First-principles data

When InGa3Se2S2 in P3m1 (+2.4% biaxial strain in the (10-10) plane) is calculated with MACE-MPA-0+D3(BJ) (machine-learned potential), the mean atomic volume is 25.8 Å³/atom.

When Li2Co3BiO8 in R-3m is calculated with PBE+U, the mean atomic volume is 10.5 Å³/atom.

We ran PBE on Rb3TiF7 in P4/mbm (-1.5% uniaxial strain along [100]) and found that its mean atomic volume is 18.8 Å³/atom. In experiments on unstrained Rb3TiF7 (P4/mbm), the volume is 18.28 Å³/atom (diffraction).

We ran RPBE on SC16 aluminum arsenide and found that its mean atomic volume is 22.1 Å³/atom. In experiments on AlAs (F-43m), the volume is 22.67 Å³/atom (diffraction).